Computed values

* Sr₄Zr₄O₁₁ in Pm: r2SCAN density 5.32 g/cm³, decomposition energy (negative if stable) 57 meV per atom, cohesive energy 6.63 eV per atom
* IrAl₃ in P6₃/mmc: r2SCAN ΔHf -0.75 eV per atom
* orthorhombic perovskite CsCaI₃, ion: Mn2+: r2SCAN+U, scaled to measurement Eem(Mn²⁺) from r²SCAN+U 2.159 eV
* GaS in R3m: HSE06+D3 theoretical direct band gap 2.71 eV, theoretical fundamental gap including spin–orbit effects 2.18 eV, density 4.06 g/cm³, decomposition energy (negative if stable) -86 meV per atom [experimental value: GaS (3-layer polytype, R3m): band gap = 2.53 eV (nanostructure, optical); GaS (P63/mmc): smallest direct gap = 2.92 eV (modulated reflectance at room temperature); GaS (hexagonal, P63/mmc): density = 3.8 g/cm³ (298 K)]
* Ba₂V₂O₇ in P1̄: r2SCAN+U net spin moment 0.00 μ_B/atom
* ZrTaN3 in Pnma: QSGW with the vertex vertex-corrected QSGW band gap 0.70 eV, vertex-corrected QSGW direct band gap 0.70 eV
* HgAsO3 in P-31m: DD-r2SCANH with spin-orbit coupling theoretical band gap 3.42 eV
* GaOF in Pmn2₁: G0W0 with the Bethe-Salpeter equation (from r2SCAN) theoretical optical gap E_opt from G_0W_0 plus the Bethe-Salpeter equation 4.87 eV, lowest G₀W₀-BSE excitation energy at Q = 0 4.87 eV, theoretical exciton binding energy included in the optical gap 0.39 eV
* Cu₃Nb₂O₈ in P1̄: r2SCAN+U density 5.59 g/cm³, decomposition energy (negative if stable) 16 meV per atom
* BaGe₇N₁₀ in Pc: an optimally tuned hybrid (PBE-based) tuned fraction of short-range exact exchange 21.4 %, position variance ⟨r²⟩ − ⟨r⟩² of the tuning Wannier function 1.65 Å²
* Dy₃Ag₃Bi₄ in I4̄3d: HSE06 (remark: 4f levels left out) theoretical direct band gap 1.04 eV
* ScTi2O5 in Cmcm: r2SCAN bulk modulus B0 179 GPa
* wurtzite MgSe in P6₃mc, (101̄0) surface: DD-RSH-CAM, as a correction to r2SCAN+rVV10 electron affinity (EA) from the DD-RSH-CAM hybrid functional 2.70 eV, ionisation energy of the most stable surface (DD-RSH-CAM) 7.44 eV
* Al₂SbAs in I4̄2d: derived from a search for surface states (r2SCAN+rVV10) (remark: may differ on a face or cut of like energy) surface band gap as a percentage of the bulk gap at the semi-local level 70 %
* BaSrCuSi in R3m, (0001) surface: r2SCAN surface energy per unit area 0.32 J/m2
* Ti₅Al₂C₃ MAX phase, (0001) surface: PET-MAD, on structures that it relaxed and DFT didn't (remark: on the Ti side of (0001), next to Ti) machine-learned force field (MLFF) energy of side-by-side H₂O dissociation products at MLFF-optimized geometries -4.66 eV
* CuCd₂GaTe₄ in I4̄: r2SCAN ΔHf -0.45 eV per atom
* Fe2Ni in Cmcm, (111) surface: r2SCAN surface energy per unit area 2.46 J/m2
* ThRhGa in P-62m: r2SCAN modulus of rigidity (G) 41 GPa, Young's modulus of elasticity 111 GPa
* InGaAl2O6 in C2/c, (100) surface: band alignment in G0W0 (on r2SCAN's bands) ionisation potential of the most stable crystal face from one-shot GW 9.99 eV, electron affinity χ of the lowest-energy surface from G_0W_0 5.40 eV
* CeAsO3 in P21/c: r2SCAN+rVV10 modulus of rigidity (G) 42 GPa, Young's modulus of elasticity 112 GPa
* Tb₁₆WP₁₅ in Im3̄m: r2SCAN (remark: 4f moments left out) site magnetic moment (max.) 2.66 μ_B, μ_0M_s 0.00 T, magnitude of the spin polarisation of the Fermi-level density of states 0.00 %, energy change from FM to the most stable non-FM ordering -59 meV per magnetic atom
* Rh in Fm-3m, (110) surface: r2SCAN+rVV10 surface energy per unit area 3.09 J/m2
* SrNi2Al9 in P6/mmm: r2SCAN atomic volume 17.5 Å³/atom